We ran OFR2 on Heusler LuPd2Sn and found that its volume per atom is 18.2 Å³/atom. Measurements on it find a volume of 18.34 Å³/atom (diffraction). When AlAsGa4N4 (space group R3m) is calculated with DFT-LDA, the electronic DOS in a window of about ±0.2 eV centered on the Fermi energy is 0.134 states/eV per atom. When gallium niobate (space group F-43m) is calculated with DFT (PBEsol), the ΔHf is -2.30 eV atom⁻¹. We ran DFT (PBEsol) on AuRuZn2 (space group Fm-3m) (remark: without LO-TO splitting) and found that its ω_max(Γ) is 206 cm-1. When LuCdPO (space group R-3m) (on the lattice of LuZnPO) is calculated with r2SCAN meta-GGA, the lowest zone-center optical phonon frequency (negative if imaginary) is 87.59 cm-1. When Bi2OSr4 (space group I4mm) is calculated with r2SCAN meta-GGA (remark: without LO-TO splitting), the ω_max(Γ) is 275 cm-1. We ran DFT (PBEsol) on HfRu2As2 (space group I4/mmm) (on the lattice of HfRu2P2) and found that its lowest zone-center optical phonon frequency (negative if imaginary) is 94.89 cm-1. We ran DFT (PBEsol) on strontium thioaluminate (space group I422) and found that its lowest zone-center optical phonon frequency (negative if imaginary) is 60.91 cm-1, its ⟨ε∞⟩ is 4.851, its average linear thermal expansion coefficient at 300 K is 14.41 ppm/K, its in-plane (⊥ c) coefficient of linear thermal expansion at 300 K is 18.23 ppm/K, its αc at 300 K is 6.753 ppm/K and its Gruneisen gamma at 300 K is 1.046.